| crystal | space group | functional | remark | result | measured |
|---|---|---|---|---|---|
| LaNiPdP$_{2}$ | No. 129 | DFT-r2SCAN | - | product of resistivity and electron mean free path along the least favourable axis 43.2 ×10⁻¹⁶ Ω m² | - |
| LaPd4Au | Cmmm | DFT-r2SCAN | - | number of 5d electrons per gold atom in filled states 9.7; normalized first moment of the occupied Au 5d projected density of states about E$_{F}$ -4.45 eV | - |
| C18H28N2Si2 | P-1 | r²SCAN+rVV10 | - | ΔE$_{hull}$ 158 meV per atom; cohesive energy (E$_{coh}$) 4.59 eV/atom; D$_{calc}$ 1.21 g cm⁻³ | - |
| layered lithium cobaltate | - | r²SCAN+U | - | pressure coefficient of the band gap dE_g/dP 7.2 meV/GPa; computed bandgap volume deformation potential α$_{V}$ -1.14 eV; computed dE_g^dir/d ln V -0.85 eV; K 158 GPa | bulk modulus 141 GPa (layered rhombohedral (O3), powder, 300 K, high-pressure synchrotron XRD) |
| ZrCd$_{3}$ | No. 221 | DFT-r2SCAN | - | reflectance dip wavelength 450 nm; reflectance R(λ$_{dip}$) 37 % | - |
| Zr4MnIr3 | I4/mmm | DFT-r2SCAN | - | Mn quadrupolar coupling magnitude 2.05 MHz; highest ν$_{NQR}$(Mn) 0.615 MHz | - |
| MgNi$_{3}$F$_{8}$ | No. 166 | r²SCAN+U+rVV10 | - | conduction-band density-of-states effective mass 7.5 mₑ; effective density of states for electrons at T = 300 K 5.2e+20 per cm³; energy distance to the next-lowest conduction band with the same spin orientation 0.03 eV; energy distance to the bottom of the conduction band of opposite spin 0.56 eV; effective mass of holes 8.0 mₑ; valence-band density-of-states effective mass 5.8 mₑ | - |
| anti-Th3P4-type La$_{4}$Bi$_{3}$ | - | r²SCAN+rVV10 | - | nearest-neighbour La–Bi distance 3.28 Å | - |
| Ru₄PrAs₁₂ | Im-3 | DFT-r2SCAN | - | number of 4p electrons per arsenic atom in filled states 3.3; normalized first moment of the occupied As 4p projected density of states about E$_{F}$ -3.26 eV | - |
| Rb$_{4}$CrS$_{4}$ | No. 137 | r²SCAN+rVV10 | - | ab-plane effective electron mass 2.2 mₑ; electron effective mass along the c axis 8.4 mₑ | - |
| Cr$_{2}$MnSnN | No. 123 | DFT-r2SCAN | - | ε$_{2}$ at 3 eV excluding the intraband (Drude) term 12; ε$_{2}$ at 5 eV excluding the intraband (Drude) term 7.8 | - |
| ordered Hg$_{0.5}$Zn$_{0.5}$Te | No. 160 | r²SCAN+rVV10 shifted to the HSE06 gap | - | computed energy difference ΔE (absorption onset minus band gap) 0.05 eV; direct absorption edge (α = 10 μm⁻¹) 2.23 eV; α$_{dir}$(589 nm) 8.4 per μm; ideal PCE at 0.5 μm absorber thickness (direct transitions only) 25.9 % | - |
| BiKrF$_{7}$ | No. 14 | r²SCAN+rVV10 | - | electron m* at 13° relative to the a–b plane normal 2.5 mₑ; electron effective mass at 13° from the a axis 3.2 mₑ; electron effective mass along b 5.8 mₑ | - |
| YAl6 | P4/nbm | DFT-r2SCAN | - | mean Bader atomic volume of yttrium 17.0 Å3; mean Bader atomic volume of aluminum 19.1 Å3 | - |
| Sc$_{2}$WNi$_{9}$ | No. 123 | DFT-r2SCAN | - | ε$_{2}$ at 3 eV excluding the intraband (Drude) term 23; ε$_{2}$ at 5 eV excluding the intraband (Drude) term 7.9 | - |
| Cu$_{2}$GaAlSe$_{2}$S$_{2}$ | No. 5 | r²SCAN shifted to the HSE06 gap | - | n(589 nm) at 9° from c 2.78; refractive index at 589 nm for light polarized almost perpendicular to the bc plane 2.81; index of refraction along b at a wavelength of 589 nm 2.82 | - |
| EuSeO4 | Cmcm | DFT-r2SCAN | - | formation energy per atom -1.74 eV/atom | - |
| Sr$_{2}$IrInN | No. 123 | DFT-r2SCAN | - | absorption cross section per unit volume of a small sphere in water from 400 to 700 nm 30 μm²/μm³; absorption cross section per unit volume of a small sphere in water from 700 to 1350 nm 6.0 μm²/μm³ | - |
| Hg$_{2}$Te$_{2}$O$_{7}$ | No. 15 | DFT-r2SCAN | - | mean Bader atomic volume of mercury 18.5 Å3; mean Bader atomic volume of tellurium 12.4 Å3; mean Bader atomic volume of oxygen 12.7 Å3 | - |
| LaMgNi$_{2}$Ge$_{2}$ | No. 164 | DFT-r2SCAN | - | mean Bader atomic volume of lanthanum 23.0 Å3; mean Bader atomic volume of magnesium 5.2 Å3; mean Bader atomic volume of nickel 16.7 Å3; mean Bader atomic volume of germanium 22.1 Å3 | - |
| Mg$_{3}$Al$_{4}$Ge$_{2}$ | No. 189 | DFT-r2SCAN | - | lightness (L*) 84; color coordinate a* 1; CIELAB b* -4; chroma (C*$_{ab}$) 4 | - |
| Ca$_{3}$HfRh$_{4}$ | No. 123 | DFT-r2SCAN | metallic, and in good metals electrons carry most of the heat | bulk-to-shear modulus ratio 2.29; longitudinal sound velocity v$_{L}$ 4.37 km s⁻¹; transverse elastic wave velocity v$_{t}$ 2.29 km s⁻¹; Debye-averaged speed of sound 2.57 km s⁻¹; Debye temperature 287 K; minimum lattice thermal conductivity κ$_{min}$ 0.70 W/mK | - |
| CH$_{5}$ClN$_{6}$ | No. 14 | r²SCAN+rVV10 shifted to the HSE06 gap | - | n$_{∞}$ 1.68; electronic contribution to the dielectric constant 2.83; optical constant n at 589 nm 1.70; birefringence in the long-wavelength limit 0.122; 589 nm birefringence 0.126; Abbe's number 44 | - |
| AgBSe2 | Pna21 | DFT-r2SCAN | - | nearest-neighbour B–Se distance 2.07 Å; nearest-neighbour Ag–Se distance 2.60 Å | - |
| MgSnAsP | Cc | r²SCAN+rVV10 shifted to the HSE06 gap | - | computed energy difference ΔE (absorption onset minus band gap) 0.13 eV; direct absorption edge (α = 10 μm⁻¹) 2.52 eV; α$_{dir}$(589 nm) 3.8 per μm; ideal PCE at 0.5 μm absorber thickness (direct transitions only) 25.3 % | - |
| RbAg$_{3}$Se$_{2}$ | No. 12 | DFT-r2SCAN | - | zz component of the Rb electric-field-gradient tensor in its principal axis system -2.00 ×10²¹ V/m²; EFG asymmetry parameter η at the Rb site 0.34; Rb quadrupolar coupling magnitude 6.45 MHz; highest ν$_{NQR}$(Rb) 3.29 MHz | - |
| AgCdInF$_{6}$ | No. 102 | DFT-r2SCAN | - | average Ag Bader charge 0.81 e; average Cd Bader charge 1.54 e; average In Bader charge 2.20 e; average F Bader charge -0.76 e | - |
| ordered Mg$_{0.2}$Cd$_{0.8}$O | No. 82 | DFT-r2SCAN | - | bulk modulus 111 GPa | - |
| Pa$_{2}$NiBi$_{4}$ | No. 115 | r²SCAN+rVV10 | - | product of resistivity and electron mean free path along the least favourable axis 128 ×10⁻¹⁶ Ω m² | - |
| Cs$_{3}$NaNp$_{2}$O$_{9}$ | No. 164 | DFT-r2SCAN | - | number of 5p electrons per cesium atom in filled states 5.9; occupied Cs 5p band centre relative to the VBM -6.19 eV; number of 6d electrons per neptunium atom in filled states 1.7; occupied Np 6d band centre relative to the VBM -3.17 eV; number of 5f electrons per neptunium atom in filled states 3.5; occupied Np 5f band centre relative to the VBM -2.04 eV | - |
| YNi$_{3}$Al$_{2}$ | No. 191 | DFT-r2SCAN | - | lightness (L*) 82; color coordinate a* 1; CIELAB b* 15; chroma (C*$_{ab}$) 15 | - |
| La$_{6}$AsTe$_{3}$S$_{2}$ | No. 12 | r²SCAN+rVV10 | - | reflectance dip wavelength 610 nm; reflectance R(λ$_{dip}$) 12 % | - |